Computed values

crystal; symmetry; theory; result; experimental value
MgGeZn2O4; Pmm2, #25; DFT-HSE06; calculated band gap 2.5 eV; -
ZnO; F-43m; DFT-PBEsol; atomic volume 12 Å³ per atom; ZnO (P63mc): volume = 11.90 Å³/atom (293 K, diffraction)